- TaNO (C2/m): HSE06 theoretical VBM–CBM gap 3.40 eV; vs experimental value: band gap 2.03 eV (powder, optical)
- V5Ag (P2/m): r2SCAN theoretical VBM–CBM gap 0.00 eV
- Pd4Ge (Cmmm): r2SCAN theoretical VBM–CBM gap 0.00 eV
- AgMg$_2$GaS$_4$ (I-42m, no. 121): HSE06 theoretical VBM–CBM gap 3.29 eV
- orthorhombic LaTaO$_4$, (100) in-plane biaxial strain of -1.5%: DD-RSH-CAM theoretical VBM–CBM gap 6.02 eV
- Nd3SnN (Pm-3m): HSE06 theoretical VBM–CBM gap 0.00 eV
- Rh$_2$AlSi$_2$ (C2/m, no. 12): HSE06 theoretical VBM–CBM gap 0.00 eV
- Na$_2$HgSnS$_3$Te (Cm, no. 8): r2SCAN+SOC theoretical VBM–CBM gap 1.00 eV
- MgCd$_3$SeTe$_3$ (R3m, no. 160), strained +3.6% in shear between [11-20] and [0001]: PBE0 theoretical VBM–CBM gap 2.29 eV
- LiAg$_2$Sc$_3$O$_6$ (C2/m, no. 12): HSE06 theoretical VBM–CBM gap 4.00 eV
- Ag$_2$HgSnS$_2$Se$_2$ (Fmm2, no. 42), (001) in-plane biaxial strain of -1.2%: BEEF-vdW theoretical VBM–CBM gap 0.00 eV
- KNO$_3$-III: HSE12s theoretical VBM–CBM gap 5.64 eV
- MgZn$_4$S$_5$ (R-3m, no. 166): GW (G0W0@r2SCAN) theoretical VBM–CBM gap 1.27 eV
- CdIn4P4Se (R3m): r2SCAN-L theoretical VBM–CBM gap 0.66 eV
- FeCr$_2$S$_4$ (C2/m, no. 12), (001) in-plane biaxial strain of -1.6%: r2SCAN theoretical VBM–CBM gap 0.00 eV
- MgCdZn$_2$O$_4$ (Cmmm, no. 65), strained +2.25% in shear between [010] and [001]: DD-RSH-CAM (remark: doubtful: differences from other cells or methods may come from unequal k-meshes, smearings or other settings) theoretical VBM–CBM gap 3.50 eV
- epsilon-Ag3Sn (Pmmn), -0.75% uniaxial strain along [010]: r2SCAN theoretical VBM–CBM gap 0.00 eV; vs experimental value: unstrained Ag3Sn (Pmmn): band gap 0 eV (a metal, no gap)
- In$_2$GaAlAs$_4$ (R3m, no. 160): HSE06 theoretical VBM–CBM gap 0.79 eV
- Mg$_2$Cd$_3$S$_3$Se$_2$ (R3m, no. 160), (0001) in-plane biaxial strain of -1.5%: HSE03 theoretical VBM–CBM gap 1.68 eV
- K$_2$PtSe$_2$ (Immm, no. 71), lattice parameters set to K$_2$PtS$_2$ values: HSE06 theoretical VBM–CBM gap 2.10 eV
- InGa$_4$Sb$_5$ (R3m, no. 160), under biaxial strain of +2.4% in the (0001) plane, other dimensions fixed: PBE0 theoretical VBM–CBM gap 0.60 eV
- NbPtGa (F-43m, no. 216): PBEsol+DMFT theoretical VBM–CBM gap 0.50 eV
- La2O2BrI (P4mm): MS2 theoretical VBM–CBM gap 3.89 eV
- Cs$_2$KLaF$_6$ (Fm-3m, no. 225): r2SCAN theoretical VBM–CBM gap 6.94 eV
- NbZr5C6 (P-3m1), on the lattice of NbTi5C6: HSE06 theoretical VBM–CBM gap 0.00 eV
- Ir$_2$Cu$_2$Ni (C2/m, no. 12): HSE06 theoretical VBM–CBM gap 0.00 eV
- Al$_5$C$_3$N (P6$_3$mc, no. 186), under biaxial strain of +2% in the (0001) plane, other dimensions fixed: r2SCAN theoretical VBM–CBM gap 1.19 eV; vs experimental value: unstrained Al5C3N (alloy, P63/mmc): band gap 2.2 eV
- Ba4SbBiO (I4mm): HSE06 theoretical VBM–CBM gap 1.17 eV
- Ta$_2$CuRuNi$_2$Ga$_2$ (C222, no. 21): HISS theoretical VBM–CBM gap 0.00 eV
- ZnTiN2 (I-42d), +4.5% biaxial strain in the (001) plane, other dimensions held: LDA theoretical VBM–CBM gap 1.76 eV
- Pb$_3$CdS$_4$ (Pmmm, no. 47): HSE06 theoretical VBM–CBM gap 0.62 eV
- CaZnAgSi$_2$ (I-4m2, no. 119): N12 theoretical VBM–CBM gap 0.00 eV